With r²SCAN+rVV10, we obtain for orthorhombic MgSiAsP (I2₁2₁2₁) a volume of 21.9 Å³/atom.

With HSE06, we obtain for monoclinic Sc₂Si₂O₇ (P2₁/c) a computed band gap of 6.68 eV.

With r²SCAN, we obtain for rhombohedral Ti₃Ru₄Si (R3̄m) a formation energy of -0.89 eV/atom.

With perturbation theory (r²SCAN), we obtain for orthorhombic Sr₃CeS₇ (Imm2) an electronic permittivity, as AMSET was given it of 6.2.

With r²SCAN, we obtain for trigonal CdSe (P3₂21) a volume of 25.3 Å³/atom. As measured, CdSe (P63mc) has a volume of 28.05 Å³/atom (diffraction).

Calculations on La2GaTe (Cmcm) with r²SCAN+rVV10 yield a volume of 31.1 Å³/atom.

With r²SCAN+rVV10, we obtain for stillwellite-type PrGeBO5 (P31) a shear modulus of 72 GPa and a Young's modulus of 185 GPa.

Calculations on chalcopyrite ZnSnP₂ (gap: HSE06, wavelength: 589, thickness: 500) with r²SCAN+rVV10 yield a computed Kane energy of the transition across the least direct gap of 12.62 eV.

Calculations on triclinic YZr₅O₁₂ (P1) with r²SCAN yield a lowest optical vibration at Γ of 91 cm⁻¹.

Calculations on cubic LaLuAl₄ (F4̄3m) with r²SCAN+rVV10 yield a formation energy of -0.49 eV/atom.

With r²SCAN, we obtain for tetragonal RhAs₂O₆ (P4₂/mnm) a density of 6.32 g/cm³, an energy above competing phases of 117 meV/atom, a cohesive energy of 4.18 eV/atom and a states at Fermi level of 0.19 per eV per atom.

Calculations on the (21̄1̄6) facet of rhombohedral Ba₆PtCu (R3̄) with r²SCAN yield a work function of 2.35 eV.

Calculations on monoclinic Ga₂Si₂O₇ (C2/c) (temperature: 300, grain: 50, mass of: O, mass: 70.0) with Boltzmann equation in r²SCAN, with O's mass set to 70 yield a mean lattice thermal conductivity at 300 K by the Boltzmann equation in r2SCAN, with one element's mass changed of 6.54 W/(m K), a lattice thermal conductivity in its best direction at 300 K by the Boltzmann equation in r2SCAN, with one element's mass changed of 7.87 W/(m K), a lattice thermal conductivity in its worst direction at 300 K by the Boltzmann equation in r2SCAN, with one element's mass changed of 5.55 W/(m K), a ratio of the best direction's lattice thermal conductivity to the worst's at 300 K by the Boltzmann equation in r2SCAN, with one element's mass changed of 1.42, a mean lattice thermal conductivity with one isotope of each element at 300 K by the Boltzmann equation in r2SCAN, with one element's mass changed of 6.58 W/(m K) and a mean width of the phonons, as a share of their frequency, at 300 K by the Boltzmann equation in r2SCAN, with one element's mass changed of 1.12 %.

Calculations on rhombohedral KCu₃Te₃ (R3̄) with r²SCAN yield a formation energy of -0.36 eV/atom.

Calculations on tetragonal Sc₄TiN₅ (I4/m) with isotropic Eliashberg theory in r²SCAN yield a superconducting temperature by isotropic Eliashberg theory of 0.1 K.

Calculations on CuMnO2 (C2/m) with Boltzmann equation in r²SCAN yield a share of the lattice thermal conductivity that is tunnelling between modes at 300 K by the Boltzmann equation in r2SCAN of 0.56 % and a mean width of the phonons, as a share of their frequency, at 300 K by the Boltzmann equation in r2SCAN of 2.04 %.